crystal, symmetry, system, method, remark, result, experiment
Zn3CdHgSeTe4, Pm, +1.5% uniaxial strain along [010], r2SCAN, -, lattice constant a 7.559 Å; lattice constant b 4.457 Å; lattice constant c 18.06 Å; density 6.052 g/cm³; mean distance to the nearest neighbour 2.642 Å; shortest distance from Hg to its first shell of neighbours 2.787 Å, -
MgTi2O4, "Cmcm, orthorhombic", "(001) biaxial strain, ε∥ = +3%, ε⊥ = 0", LDA, -, density of states within about 0.4 eV of the Fermi level 0.469 states/eV per atom, -
RhNiSi3Ge, "P2/m, monoclinic", -, r2SCAN, -, volume 14.5 Å³/atom, -
MoCoGaC, "P-3m1, trigonal", -, vdW-DF3-opt1, -, density of states within about 0.2 eV of the Fermi level 0.429 states/eV per atom, -
Rh3Te4, "R-3m, rhombohedral", -, MACE-MPA-0 (machine-learned potential), doubtful: it includes the strain energy of another functional's geometry, energy of formation -0.28 eV/atom, -
CF5NS2, "P-1, triclinic", +2% isotropic strain within the (100) plane, rev-vdW-DF2, doubtful, hole mass (harmonic mean over directions) 6.387 m_e, -
Pb2MgSbAs, "Cmc2_1, orthorhombic", -, HSE06, -, density 7.181 g/cm³; mean distance to the nearest neighbour 2.837 Å; lattice constant a 4.551 Å; lattice constant b 16.68 Å; lattice constant c 7.744 Å; mean distance from the As site to its 6 nearest neighbours 2.947 Å, -
Co5Ge3, "Cmmm, orthorhombic", "(010) biaxial strain, ε∥ = +2.4%, ε⊥ = 0", r2SCAN, -, net moment 0.30 μB/atom, -
IrNi3Cu4, "Cmm2, orthorhombic", -, PBEsol, -, energy of formation 0.07 eV/atom, -
Nb3Ni4, "I4/mmm, tetragonal", -0.75% isotropic strain within the (110) plane, SOGGA, -, density of states within about 0.2 eV of the Fermi level 0.689 states/eV per atom, -
Ti3VN4, "Cmmm, orthorhombic", -2.25% isotropic strain within the (001) plane, r2SCAN, -, "density of states within about 0.2 eV of the Fermi level 0.453 states/eV per atom; energy relative to the unstrained cell 19.84 meV/atom; mean in-plane stress, positive in tension -15.45 GPa", -
D022 niobium trialuminide, -, +2.25% [100]/[001] shear strain, HISS, -, calculated band gap 0.00 eV, "unstrained NbAl3 (tI8 (Al3Ti type), I4/mmm): band gap 0 eV (a metal, no gap)"
Sr2YO3F, "P4/nmm, tetragonal", -, HSE06, -, calculated band gap 4.61 eV, -
TaPdCuIn, "F-43m, cubic", -, LAK, -, energy of formation -0.01 eV/atom, -
FePd7, "Fm-3m, cubic", +2.25% isotropic strain within the (110) plane, TM, -, density of states within about 0.2 eV of the Fermi level 1.213 states/eV per atom; spin polarisation near the Fermi level -41.53 %; largest spin moment on one atom 3.381 μB, -
Cr4CoNiB4, "Pmmm, orthorhombic", -, HSE06, -, calculated band gap 0.00 eV, -
LaLuAl2O6, "P4/mmm, tetragonal", -, r2SCAN+rVV10, -, mean electron mass 0.51 m_e, -
ZrPt7, "Fm-3m, cubic", uniaxial strain ε = +3% along [111], r2SCAN, -, calculated band gap 0.00 eV, -
lithium ytterbium oxide (LiYbO2), "R-3m, rhombohedral", -, WC, -, calculated band gap 0.00 eV, -
ZrMn6Ge6, "P6/mmm, hexagonal", 120° magnetically ordered state, HSE06, -, net moment 0.00 μB/atom, -
Rh5Cu3, "Cmmm, orthorhombic", -, HSE06, -, bulk modulus 214 GPa, -
SrLaPt2P2, "P-3m1, trigonal", +2% isotropic strain within the (0001) plane, HSEsol, -, density of states within about 0.2 eV of the Fermi level 0.161 states/eV per atom, -
ordered Hf0.75Ti0.25P, "P3m1, trigonal", -, MACE-MPA-0 (machine-learned potential), -, energy relative to the P-6m2 structure -4.76 meV/atom, -
C6Cl2N4S2, "P2_1/c, monoclinic", under 6 GPa pressure, HSE06+D3, -, volume 12.7 Å³/atom, "C6Cl2N4S2 (P21/c) at ambient pressure: volume 15.53 Å³/atom (293 K, diffraction)"